tetragonal Sc4Au4Cu3Ag [No. 107] by PET-MAD-S 1.6 (machine-learned potential) => ΔEf -0.57 eV per atom
cubic Mg2GeO4 [No. 227], at p = 6 GPa by rigid-ion Morse (force field) (remark: without LO-TO splitting) => highest-frequency Γ mode without LO–TO splitting 913 cm^-1; vs expt.: Mg2GeO4 (Fd-3m) at ambient pressure: highest zone-centre phonon = 777 cm⁻¹ (powder, Raman)
beta-WB by LDA => density of states N(E) averaged over approximately EF ± 0.2 eV 0.394 states/eV per atom, average vF 6.784 10⁵ m/s
orthorhombic Ca2Y2AgAuTe6 [No. 38] by PBEsol => harmonic average of the effective mass of holes over crystal directions 0.296 m_e, Voigt–Reuss–Hill shear modulus 12.28 GPa, polycrystalline Young's modulus (Hill) 33.71 GPa, highest phonon frequency at q = 0 for the cell used in the calculation 177.8 cm^-1, ΔE_mix vs. Cmcm CaYAgTe3 and Cmcm CaYAuTe3 -0.342 meV atom⁻¹, ν_VRH 0.372